- TaNbZnNi [P4mm, #99]: AM05 atomic volume 14.6 Å^3/atom
- Ca2Ag3In [Cm]: PBEsol atomic volume 23.2 Å^3/atom
- ordered chalcopyrite ZnSnP2, +1.6% uniaxial strain along [001]: r2SCAN atomic volume 22.7 Å^3/atom
- fluorite-type CuAl2 [Fm-3m, #225]: r2SCAN+SOC atomic volume 15.7 Å^3/atom; vs experiment: CuAl2 (I4/mcm): volume = 14.96 Å³/atom (diffraction)
- TaMoB2 [C2, #5]: LDA atomic volume 10.4 Å^3/atom
- Sc2Te [I4/mmm], -1.5% biaxial strain in the (001) plane: r2SCAN atomic volume 22.2 Å^3/atom
- TaVSi2As2 [P4mm]: AM05 atomic volume 14.8 Å^3/atom
- Sc2AsSe [C2/m]: r2SCAN atomic volume 20.4 Å^3/atom
- Ga2TeS2 [I41md, #109]: r2SCAN atomic volume 26.1 Å^3/atom
- ilmenite-type ZnSiO3 [R-3]: PET-OMat-S (machine-learned potential) atomic volume 9.3 Å^3/atom; vs experiment: ZnSiO3 (C2/c): volume = 11.05 Å³/atom (diffraction)
- In2Ga2AlSb5 [I-4m2]: HSE06 atomic volume 31.4 Å^3/atom
- VNb4N5 [P-6m2]: mBEEF atomic volume 10.3 Å^3/atom